C5H4BF3N2O3 (Pca21): theory against experiment

### Volume
| source | value | notes |
|---|---|---|
| r2SCAN+rVV10 | 10.7 Å³/atom | calculated |
| expt. | 11.24 Å³/atom | 173 K, diffraction |